{"compound": "Mo", "space_group": "Im-3m", "system": "(001) surface, 11.0 Å film", "method": "PBE", "DOS near E_F (about ±0.2 eV) [states/eV per atom]": 0.964}
{"compound": "CsFe2As2", "space_group": "I4/mmm", "method": "r2SCAN", "DOS near E_F (about ±0.2 eV) [states/eV per atom]": 0.593, "spin polarization near the Fermi level [%]": -33.44, "largest local spin magnetic moment μ_spin [Bohr magnetons]": 1.402}
{"compound": "intermetallic InSn", "system": "slab model of the (010) surface, about 10 Å thick ({110} on the underlying cubic axes)", "method": "PBE+D3", "remark": "doubtful", "DOS near E_F (about ±0.2 eV) [states/eV per atom]": 0.463}
{"compound": "manganese cobalt fluoride MnCoF4", "system": "slab model of the (100) surface, about 10 Å thick ({110} on the underlying tetragonal axes), with H for the outermost F", "method": "PBEsol", "DOS near E_F (about ±0.2 eV) [states/eV per atom]": 0.475, "spin polarization near the Fermi level [%]": -67.56, "largest local spin magnetic moment μ_spin [Bohr magnetons]": 4.152}
{"compound": "intermetallic PtNiAl2", "space_group": "Pmn21", "method": "LDA", "DOS near E_F (about ±0.2 eV) [states/eV per atom]": 0.351}
{"compound": "ordered W0.5Mo0.5(010)", "space_group": "Cmmm", "system": "8.9 Å film", "method": "PBEsol", "DOS near E_F (about ±0.2 eV) [states/eV per atom]": 0.850}
{"compound": "CrS2 (chromium disulfide)", "space_group": "I-42d", "system": "(110) surface plane, 5.4 Å film", "method": "LDA", "remark": "doubtful: the cells may differ in a second way, such as a distortion that only some of them made, so their differences needn't come from the stated change", "DOS near E_F (about ±0.2 eV) [states/eV per atom]": 0.428, "spin polarization near the Fermi level [%]": 45.21, "largest local spin magnetic moment μ_spin [Bohr magnetons]": 1.746}
{"compound": "marcasite-type copper diselenide(100)", "system": "12.4 Å film", "method": "LDA", "DOS near E_F (about ±0.2 eV) [states/eV per atom]": 0.467}
{"compound": "intermetallic NbW(100)", "space_group": "Cmmm", "system": "4.8 Å film", "method": "PBE", "DOS near E_F (about ±0.2 eV) [states/eV per atom]": 1.368}
{"compound": "titanium chromium sulfide Ti3Cr3S", "space_group": "Cm", "method": "PBE", "DOS near E_F (about ±0.2 eV) [states/eV per atom]": 0.745}
{"compound": "NbS2 (niobium disulphide)", "space_group": "P63/mmc", "system": "ultrathin sheet, 1 layer", "method": "LDA", "DOS near E_F (about ±0.2 eV) [states/eV per atom]": 0.859}
{"compound": "TiPtNiAl3", "space_group": "Amm2", "method": "PBE", "DOS near E_F (about ±0.2 eV) [states/eV per atom]": 0.511}
{"compound": "cerium copper germanide CeCu2Ge2", "space_group": "I4/mmm", "method": "r2SCAN", "remark": "doubtful", "DOS near E_F (about ±0.2 eV) [states/eV per atom]": 1.196, "spin polarization near the Fermi level [%]": 78.25}
{"compound": "intermetallic LaCuAl3(100)", "space_group": "I4mm", "system": "8.6 Å film", "method": "r2SCAN", "DOS near E_F (about ±0.2 eV) [states/eV per atom]": 0.558}
{"compound": "Co", "space_group": "Fm-3m", "method": "LDA", "DOS near E_F (about ±0.2 eV) [states/eV per atom]": 1.205, "mean magnitude of the group velocity on the Fermi surface [10⁵ m/s]": 3.612, "spin polarization near the Fermi level [%]": -73.61, "largest local spin magnetic moment μ_spin [Bohr magnetons]": 1.666, "measured": "Co (cubic close-packed (fcc), nanocrystalline, Fm-3m): ordered moment 1.8 μB (film, 21.6 nm, for Co, 300 K, SQUID magnetometry)"}
{"compound": "B2 AuMg", "space_group": "Pm-3m", "method": "PBE+D3(BJ)", "DOS near E_F (about ±0.2 eV) [states/eV per atom]": 0.271, "mean magnitude of the group velocity on the Fermi surface [10⁵ m/s]": 13.06}
{"compound": "intermetallic Au2AgSn", "space_group": "P-6m2", "method": "PBEsol+D3(BJ)", "DOS near E_F (about ±0.2 eV) [states/eV per atom]": 0.477}
{"compound": "niobium chromium carbide NbCrC", "space_group": "P4/nmm", "system": "(100) surface plane, 4.6 Å film", "method": "PBEsol", "remark": "doubtful", "DOS near E_F (about ±0.2 eV) [states/eV per atom]": 0.819, "spin polarization near the Fermi level [%]": 21.98, "largest local spin magnetic moment μ_spin [Bohr magnetons]": 1.381}
{"compound": "intermetallic Fe2Ni", "space_group": "P-3m1", "method": "PBE", "DOS near E_F (about ±0.2 eV) [states/eV per atom]": 1.208, "mean magnitude of the group velocity on the Fermi surface [10⁵ m/s]": 2.673, "spin polarization near the Fermi level [%]": -68.02, "largest local spin magnetic moment μ_spin [Bohr magnetons]": 2.572}
{"compound": "intermetallic Pt2Al9(001)", "space_group": "P21/c", "system": "4.4 Å film", "method": "PBEsol", "DOS near E_F (about ±0.2 eV) [states/eV per atom]": 0.472}
{"compound": "NiAs-type PtSn(10-10)", "space_group": "P63/mmc", "system": "14.3 Å film", "method": "PBEsol", "DOS near E_F (about ±0.2 eV) [states/eV per atom]": 0.436}
{"compound": "ordered WGe0.5Si1.5", "system": "slab model of the (010) surface, about 12 Å thick ({110} on the underlying tetragonal axes)", "method": "PBEsol", "DOS near E_F (about ±0.2 eV) [states/eV per atom]": 0.553}
{"compound": "yttrium tantalum carbide YTaC2", "space_group": "R-3m", "system": "(11-20) surface plane, 6.5 Å film", "method": "RPBE", "DOS near E_F (about ±0.2 eV) [states/eV per atom]": 0.208}
{"compound": "platinum nickel silicide PtNiSi2", "space_group": "P4mm", "system": "(110) surface plane, 9.2 Å film", "method": "LDA", "remark": "doubtful: the cells may differ in a second way, such as a distortion that only some of them made, so their differences needn't come from the stated change", "DOS near E_F (about ±0.2 eV) [states/eV per atom]": 0.205}
{"compound": "CsCl-type LiHg(110)", "system": "11.5 Å film", "method": "PBEsol", "DOS near E_F (about ±0.2 eV) [states/eV per atom]": 0.387}
{"compound": "GdFeO3-type lanthanum titanium trioxide(001)", "system": "8.3 Å film", "method": "PBE", "DOS near E_F (about ±0.2 eV) [states/eV per atom]": 0.462}
{"compound": "titanium molybdenum silicide TiMo2Si6", "space_group": "C222", "system": "(001) surface plane, 19.5 Å film", "method": "r2SCAN", "DOS near E_F (about ±0.2 eV) [states/eV per atom]": 0.382}
{"compound": "titanium tantalum carbide TiTaC2", "space_group": "R-3m", "method": "r2SCAN", "DOS near E_F (about ±0.2 eV) [states/eV per atom]": 0.284, "mean magnitude of the group velocity on the Fermi surface [10⁵ m/s]": 7.136}
{"compound": "titanium palladium silicide TiPdSi2", "space_group": "P21/m", "system": "(010) surface plane, 7.0 Å film", "method": "PW91", "DOS near E_F (about ±0.2 eV) [states/eV per atom]": 0.582}
{"compound": "intermetallic Cu2Zn(100)", "space_group": "I4/mmm", "system": "6.6 Å film", "method": "PBEsol", "DOS near E_F (about ±0.2 eV) [states/eV per atom]": 0.354}
{"compound": "ordered Ta0.5Nb0.5N(11-20)", "space_group": "P-6m2", "system": "4.4 Å film", "method": "r2SCAN", "DOS near E_F (about ±0.2 eV) [states/eV per atom]": 0.851}
{"compound": "HfN (hafnium mononitride)", "space_group": "P63/mmc", "method": "PBE", "DOS near E_F (about ±0.2 eV) [states/eV per atom]": 0.237, "mean magnitude of the group velocity on the Fermi surface [10⁵ m/s]": 7.342}